First-principles data

Q: What does r²SCAN+rVV10 give for Nb2SiTe4 (P21/c) (no spin)?
A: The volume is 26 Å3/atom.

Q: What does r2SCAN meta-GGA give for Fe₂CaPN₄ (I-42m, no. 121)?
A: The volume is 11 Å3/atom.

Q: What does HSE06 hybrid DFT give for WBi₂O₆ (P2/c, no. 13)?
A: The volume is 14 Å3/atom.
In the lab, WBi2O6 (Pca21) shows a volume of 13.53 Å³/atom (296 K, diffraction).

Q: What does r²SCAN+U give for V₃LiO₄ (I4/mmm, no. 139)?
A: The volume is 9 Å3/atom.

Task: estimate the GGA-PBE result for YCr₃B₄O₁₂ (R32, no. 155).
Answer: volume 10 Å3/atom

Task: estimate the r2SCAN meta-GGA result for K2CO3 (Pmmn).
Answer: volume 17 Å3/atom
As measured, K2CO3 (P21/c) has a volume of 15.71 Å³/atom (diffraction).

Task: estimate the HSE06 hybrid DFT result for Li₂KP (Pmmn, no. 59).
Answer: volume 22 Å3/atom

Q: What does r2SCAN meta-GGA give for LaNa₃Br₆ (R3, no. 146)?
A: The volume is 32 Å3/atom.